Simulation summary

Q: What does HSE06 give for C3GeSi3Sn5 (space group Cm)?
A: The cell volume per atom is 20.3 Å^3/atom.

Q: What does PBEsol give for geikielite (magnesium metatitanate) (+3% (11-20) biaxial strain)?
A: The cell volume per atom is 10.6 Å^3/atom.
As measured, unstrained MgTiO3 (R-3) has a volume of 10.25 Å³/atom (diffraction).

Q: What does PBEsol give for MoPtNi2 (space group Pmm2)?
A: The electron-phonon resistivity at 300 K is 29.4 μΩ·cm.

Q: What does PBEsol give for AuPdSc2 (space group P4/mmm)?
A: The electron-phonon resistivity at 300 K is 24.5 μΩ·cm.

Task: estimate the LDA result for CaZnGe (space group P63/mmc).
Answer: density of electronic states g(E) within roughly 0.2 eV on either side of the Fermi level 0.161 states/eV per atom

Q: What does PET-OMAD-S (machine-learned potential) give for KGaTe2 (space group I4/mcm)?
A: The ΔHf is -0.67 eV/atom.

Task: estimate the PBEsol result for OS2W (space group P6/mmm).
Answer: ΔHf -0.78 eV/atom

Task: estimate the PBEsol result for ordered Sr0.5Ca0.5O2 (space group C2) (under biaxial strain of +3% in the (001) plane, other dimensions fixed) (remark: without LO-TO splitting).
Answer: maximum zone-center phonon frequency (no LO-TO splitting) 856 cm^-1

Q: What does LDA give for La3Y (space group Pm-3m) (remark: doubtful)?
A: The alloy formation energy referenced to the Fm-3m phases of lanthanum and yttrium is 4.917 meV/atom.

Q: What does WC give for Ta2TiCo9 (space group P-3m1) (-3% biaxial strain in the (0001) plane)?
A: The computed Eg is 0.00 eV.

Task: estimate the Stillinger-Weber (force field) result for ordered Cd0.2Zn0.8Se0.8Te0.2 (space group Imm2).
Answer: polycrystalline shear modulus in the Voigt-Reuss-Hill approximation 28.00 GPa, Hill-averaged Young's modulus 73.50 GPa, Poisson's ratio from the Hill-averaged bulk and shear moduli 0.312, polycrystalline longitudinal sound velocity 4.331 km/s, vt (polycrystal) 2.263 km/s and Debye temperature from elastic wave velocities 258.4 K

Q: What does HSE06 give for C7Cr2Si2Ti3 (space group R3m) (lattice fixed to that of Ti3Mo2Si2C7)?
A: The net magnetic moment μ is 0.29 μ_B/atom.

Task: estimate the PBEsol result for Cu2Sb (dicopper antimonide) (space group Fm-3m) (lattice fixed to that of Rh2Sb).
Answer: computed Eg 0.00 eV
Experimentally, unstrained Cu2Sb (P4/nmm) has a band gap of 0 eV (a metal, no gap).

Q: What does OFR2 give for La2CaAl (space group P4/mmm)?
A: The density of electronic states g(E) within roughly 0.2 eV on either side of the Fermi level is 1.421 states/eV per atom and the Fermi-surface average of vF is 2.251 10⁵ m/s.

Task: estimate the PBEsol result for As3BiGa4 (space group Amm2).
Answer: lowest zone-center optical phonon frequency (negative if imaginary) 30.22 cm^-1

Task: estimate the HSE06 result for CdInLaSr (space group F-43m).
Answer: density of electronic states g(E) within roughly 0.2 eV on either side of the Fermi level 0.465 states/eV per atom and Fermi-surface average of vF 4.830 10⁵ m/s